Calculated properties

SrAu2Zn2 (100) surface in P4/nmm, d_slab = 4.5 Å / DFT-PBEsol (remark: doubtful: the k-mesh, or the interpolation on it, may be too coarse) / density of states within about 0.2 eV of the Fermi level: 0.373 states/eV per atom
Cd3Zn3S2Se4 in P3m1, neutral Se antisite on the S site (next to 4 Cd), 48-atom simulation cell / DFT-PBEsol / computed widest gap near the Fermi level: 0.722 eV / computed gap between filled and empty levels: 0.722 eV
Fe3Co4 in R-3m, neutral Fe vacancy (next to 7 Co and 1 Fe), 28-atom simulation cell / DFT-PBEsol / density of states within about 0.4 eV of the Fermi level: 0.863 states/eV per atom / spin polarisation near the Fermi level: -54.62 % / net spin moment of the cell: 56.29 μB / largest spin moment on one atom: 2.742 μB
WAlO4 in C2/m, Ta substituting for Al, 1 in 6 / r2SCAN+rVV10 / substitution energy: 1.86 eV
HfO2 in P42/nmc / hybrid DFT (HSE06) / volume: 10.9 Å³/atom; vs measured: HfO2 (P21/c): volume = 11.53 Å³/atom (diffraction)
CsMg3CdAs3 in Pmm2, neutral As-on-Mg antisite (site 1 of 3), 32-atom cell / DFT (r2SCAN) / mean outward shift of the defect site's first shell of neighbours: 0.110 Å / largest shift of a host atom: 0.169 Å
TiVRuSn in F-43m / PBEsol+DMFT / largest lasting moment of a d shell in the paramagnet: 2.553 μB / largest instantaneous moment of a d shell: 2.920 μB
La3YIn4 in P4/mmm, neutral Y vacancy, 32-atom simulation cell / DFT (r2SCAN) / mean outward shift of the defect site's first shell of neighbours: -0.392 Å / largest shift of a host atom: 0.400 Å
V2FePt3 in Cmmm, (010) surface, 11.3 Å film / r2SCAN+rVV10 (remark: not the ground state; doubtful) / computed band gap: 0.00 eV
Co3Ga4 in R-3m / OFR2 / density of states within about 0.4 eV of the Fermi level: 0.718 states/eV per atom
Hf3Zr3MnSn2 in P31m / HISS / density of states within about 0.4 eV of the Fermi level: 0.688 states/eV per atom
Nb5WC3N3 in P3m1 / HSEsol / density of states within about 0.4 eV of the Fermi level: 0.293 states/eV per atom
Ti3WAl2 in P4/mmm, neutral Ti antisite on the W site, 24-atom cell, chemical potentials of the pure elements / SevenNet-l3i5 (machine-learned potential) / defect formation energy: 0.59 eV
Sc2Pd2Pb in P4/mbm / DFT (r2SCAN) / elastic constant C33: 141.8 GPa / elastic constant C44: 35.02 GPa / Poisson's ratio (Hill average): 0.348 / longitudinal speed of sound in a polycrystal: 4.149 km/s / transverse speed of sound in a polycrystal: 2.001 km/s / elastic Debye temperature: 248.9 K
La4SnSe3 (100) surface in I4/mmm, d_slab = 12.3 Å / hybrid DFT (HSE06) / work function: 2.71 eV
ilmenite-type zinc metagermanate (10-11) surface, d_slab = 12.4 Å / DFT-PBEsol / surface energy: 1.43 J/m2
Ni3Cu2Ga in C2/m / DFT-PBEsol / lattice constant a: 6.797 Å / lattice constant b: 4.018 Å / lattice constant c: 4.876 Å / density: 9.305 g/cm³ / mean distance to the nearest neighbour: 2.416 Å / mean distance from Ga to its 8 nearest neighbours: 2.427 Å
Ni5As in C2/m, Zn on the As site, substitution level 1/6 / N12 / density of states within about 0.4 eV of the Fermi level: 1.431 states/eV per atom / spin polarisation near the Fermi level: -7.77 % / net spin moment of the cell: 2.167 μB / largest spin moment on one atom: 0.147 μB
YNi2Zn4, (100) film, about 10 Å thick (on the ordered crystal's own axes), with Mg for the outermost Zn / DFT (r2SCAN) / density of states within about 0.2 eV of the Fermi level: 0.665 states/eV per atom
LaRhIn2 (001) surface in Cmcm, d_slab = 7.9 Å / DFT-PBEsol / surface energy: 1.25 J/m2
K2NaBP2 in C2/m / hybrid DFT (HSE06) / computed widest gap near the Fermi level: 2.404 eV / computed gap between filled and empty levels: 2.404 eV
Ba3MgAg3 in P-1, neutral Ba vacancy (7-fold site), 28-atom cell, from the pure elements / hybrid DFT (HSE06) (remark: doubtful: it includes the strain energy of another functional's geometry) / defect formation energy: 1.56 eV
copper(II) hexafluorozirconate (001) surface in C2/m, d_slab = 4.1 Å / r2SCAN+D3(BJ)-ATM (remark: doubtful: it includes the strain energy of another functional's geometry) / surface energy: 0.30 J/m2
PtAu4Ag in Cmc21, (110) surface, 8.4 Å film / rMS-RPBEl (remark: doubtful: it includes the strain energy of another functional's geometry) / surface energy: 1.02 J/m2
orpiment (diarsenic trisulfide) in P2_1/c, Sb on the S site (site 1 of 3), substitution level 1/24 / DFT (LDA) / net spin moment of the cell: 1 μB / largest spin moment on one atom: 0.678 μB
TiCo3 in P63/mmc, (0001) surface, 14.4 Å film / DFT (r2SCAN) (remark: doubtful) / density of states within about 0.2 eV of the Fermi level: 0.793 states/eV per atom / spin polarisation near the Fermi level: -73.54 % / largest spin moment on one atom: 1.577 μB
FeGaGe in Fddd, (010) surface, 4.3 Å film / hybrid DFT (HSE06) (remark: doubtful: it includes the strain energy of another functional's geometry) / surface energy: 0.81 J/m2
Ti4AlGeC2 in P-6m2 / DFT (r2SCAN) / lattice constant a: 3.074 Å / lattice constant c: 13.29 Å
Rh4SiP in R-3m, C on the P site, substitution level 1/4 / DFT (LDA) (remark: doubtful: it includes the strain energy of another functional's geometry) / substitution energy: 4.14 eV
D022 TaAl3 in I4/mmm, In substituting for Al (site 2 of 2), 1 in 27 / BLYP / density of states within about 0.4 eV of the Fermi level: 0.184 states/eV per atom
ScZr2Bi in Cmcm / DFT (r2SCAN) / computed band gap: 0.00 eV
Hf6CN2 in P-31m, neutral N vacancy, 27-atom simulation cell / DFT (r2SCAN) / mean outward shift of the defect site's first shell of neighbours: 0.057 Å / largest shift of a host atom: 0.058 Å